Calculated properties

C2 Sn3 Y7(001) slab in I4/mmm, no. 139; r²SCAN; H adsorption energy (r2SCAN) 0.324 eV; CO adsorption energy (r2SCAN) -0.85 eV; r²SCAN adsorption energy difference ΔE_H − ΔE_CO 1.17 eV
As2 Ca1 O6(101̄1) slab in P3̄1m, no. 162; r²SCAN; VBM depth below vacuum 7.4 eV
Cd1 Ge2 Mg1 P4 in I4̄, no. 82, Fe incorporated on the Ge sublattice; the study of a defect (r2SCAN, against HSE06's band edges); mid-gap defect formation energy in the most favourable chemical-potential limit 1.89 eV; mid-gap defect formation energy minimised over sites and allowed chemical potentials 1.89 eV
alpha-germanium(IV) nitride, Pd incorporated on the Ge sublattice; r2SCAN, against HSE06's band edges; donor depth below E_c 2.68 eV; acceptor transition level relative to the valence band maximum 1.89 eV; distance of the deepest charge transition level from the closer band edge 1.89 eV; peak emission energy E_em of the defect 1.21 eV; classical carrier capture barrier ΔE_b 0.52 eV
C1 Ta1 V3 in Pnma, no. 62, F interstitial; r²SCAN; binding energy of a single interstitial F atom 1.23 eV; partial atomic volume of a single added F atom 8.7 Å^3; change in total magnetization of the cell upon insertion of one F atom 0.00 Bohr magnetons
GeSbSe in C2/m; r2SCAN+rVV10; shear elastic modulus 15 GPa; Young modulus 38 GPa
Na2 O4 Pt1 Zn1 in P2/m, no. 10; HSE06; computed bandgap 2.7 eV
Ba1 S3 Sn1 in Pnma, no. 62; r2SCAN+rVV10; formation enthalpy -1.4 eV atom⁻¹
lithium nitrate (LiNO₃) in R3̄c, no. 167; DD-RSH-CAM; computed DD-RSH-CAM E_g(min. direct) − E_g(fundamental) 0.33 eV
Sc6MnSb2 in P-62m; r²SCAN; computed bandgap 0.0 eV
Ba1 Nb2 O6 Sr1 in Fm3̄m, no. 225; r²SCAN; density 6.24 g cm⁻³; energy relative to the most stable decomposition products 6 meV atom⁻¹; cohesive energy (E_coh) 6.47 eV atom⁻¹; density of states at the Fermi level 0.24 per eV per atom
C4 Ca1 Cr4(310) slab in I4/m, no. 87; r²SCAN; WF 4.0 eV
O9 Ta2 Zn4(0001) slab in P3̄c1, no. 165; r²SCAN; electron affinity (semilocal DFT) 2.58 eV; ionisation energy I at the semilocal level 6.18 eV
zinc blende gallium(III) arsenide in F4̄3m, no. 216; DD-RSH-CAM with spin-orbit coupling; computed bandgap 1.5 eV [measured: band gap 1.42 eV (zincblende, 297 K, earlier measurement quoted from literature)]
potassium ditellurite (K₂Te₂O₅) in C2/c, no. 15; HSE06; computed minimum direct band gap 3.76 eV; computed band gap with SOC 3.58 eV
Ho5 O12 V2 in C2/m, no. 12; HSE06 (remark: 4f levels left out); computed minimum direct band gap 1.91 eV
Mg3 Y4 Zn1 in P4/mmm, no. 123; r2SCAN+rVV10; formation enthalpy -0.2 eV atom⁻¹
2H-niobium diselenide; r2SCAN+rVV10; sliding energy barrier 1.86 meV Å⁻²; energy barrier for interlayer sliding at the more resistant gap if two exist 1.86 meV Å⁻²
Ti2GaC MAX phase in P63/mmc, neutral Ga vacancy; r²SCAN; net moment change per monovacancy (ΔM_vac) 0.00 Bohr magnetons
olivine-type Mn₂SiS₄; r2SCAN+rVV10; shear elastic modulus 32 GPa; Young modulus 83 GPa
Au3 In20 Mn1 Se32 in Fmm2, no. 42; r2SCAN+rVV10 (remark: the magnetic order is undecided); maximum local magnetic moment 4.27 Bohr magnetons; saturation magnetization 0.04 T; absolute DOS spin polarization at E_F 7 %; magnetic energy difference ΔE = E_other − E_FM (lowest-energy other order) 0.0 meV per magnetic atom
Cd1 Se3 Zn2 in Cc, no. 9; DD-r2SCANH with spin-orbit coupling; minimum direct energy gap less the fundamental gap with the dielectric-dependent hybrid DD-r²SCANH 0.00 eV
Sr2V5O9 in P4/mmm; PBEsol; net spin moment 0.0 Bohr magnetons per atom
Rh1 Sc3 Si3 in Pnma, no. 62; r²SCAN (remark: the magnetic order is undecided); net spin moment 0.0 Bohr magnetons per atom
InGeSe3 in P-31m; rev-vdW-DF2; volume 26 A^3/atom
Au6 Hg5 in P6₃/mcm, no. 193; r²SCAN; computed bandgap 0.0 eV
Ni5Ga3 in Cmmm, (221) surface, no spin; r²SCAN; WF 4.9 eV
YTa3N6 in P21/m, interstitial Cu; the study of a defect (r2SCAN, against HSE06's band edges); mid-gap defect formation energy in the most favourable chemical-potential limit 1.55 eV; ΔE_f of the interstitial (E_F at mid-gap, μ of the pure element) 1.55 eV
Ti2CuSi4 in Cmcm; r²SCAN; shear elastic modulus 109 GPa; Young modulus 259 GPa
Mg1 S2 Zn1 in P4̄m2, no. 115; HSE06; net spin moment 0.0 Bohr magnetons per atom
Rh2O3(II)-type indium(III) oxide(100) slab; HSE06, as a correction to r2SCAN+rVV10 (remark: about 1.4 eV more on a face of like energy); HSE06 ionisation potential (IP) 6.96 eV; HSE06 electron affinity 4.43 eV [measured: In2O3 (Ia-3): ionisation energy 8.15 eV, electron affinity 4.5 eV]
copper barium tin sulfide (BaCu₂SnS₄) in P3₁21, no. 152, (101̄1) face; r²SCAN (remark: may be polar); surface formation energy 0.5 J m⁻²